Simulation summary

NbWTi₂O₈ [Imm2, No. 44] / PET-MAD-S 1.6 (machine-learned potential) (remark: without LO-TO splitting) / highest phonon wavenumber at q = 0 (without LO–TO splitting) 714 cm⁻¹
Ge<sub>2</sub>BiSb<sub>3</sub>S<sub>8</sub> [Cm] / GLLB-SC / directionally averaged hole effective mass (harmonic mean) 0.789 mₑ
Ta<sub>2</sub>Nb<sub>3</sub>N<sub>5</sub> [R-3m] / PET-MAD-S 1.6 (machine-learned potential) / polycrystalline shear modulus in the Voigt-Reuss-Hill approximation 83.75 GPa / VRH-averaged elastic modulus E 225.2 GPa / elastic constant C<sub>11</sub> 350.1 GPa / elastic constant C<sub>12</sub> 164.4 GPa / elastic constant C<sub>13</sub> 210.0 GPa / elastic constant C<sub>33</sub> 304.2 GPa
In<sub>3</sub>ScO<sub>6</sub> [R3], cell parameters taken from In<sub>3</sub>AlO<sub>6</sub> / DFT (PBE) / theoretical minimum direct band gap 2.572 eV
SnSi<sub>4</sub>C<sub>5</sub> [I-4m2] / GFN1-xTB (tight binding) / directionally averaged hole effective mass (harmonic mean) 0.791 mₑ / polycrystalline shear modulus in the Voigt-Reuss-Hill approximation 119.7 GPa / VRH-averaged elastic modulus E 298.4 GPa / elastic constant C<sub>11</sub> 409.0 GPa / elastic constant C<sub>12</sub> 57.39 GPa
BaAlGeH [P3m1], -2.25% uniaxial strain along [0001] / DFT (PBEsol) / unit-cell parameter a 4.345 Å / unit-cell parameter c 4.975 Å / ρ 4.858 g/cm3 / mean nearest-neighbour (NN) spacing 2.148 Å / shortest Al–neighbor distance in the first coordination shell 1.740 Å / longest Al bond length in the first coordination shell 1.740 Å; vs measured: unstrained BaAlGeH (P3m1): a = 4.344 Å (295 K, powder X-ray diffraction)
BaSi [Cmcm] / r2SCAN meta-GGA / atomic volume 31.9 Å3/atom; vs measured: volume = 30.97 Å³/atom (diffraction)
Sn<sub>2</sub>GeC [P-4m2], -1% biaxial strain parallel to (001) / r2SCAN meta-GGA / unit-cell parameter a 3.894 Å / unit-cell parameter c 5.709 Å / ρ 6.178 g/cm3 / mean nearest-neighbour (NN) spacing 2.353 Å / shortest C–neighbor distance in the first coordination shell 2.285 Å / longest C bond length in the first coordination shell 2.285 Å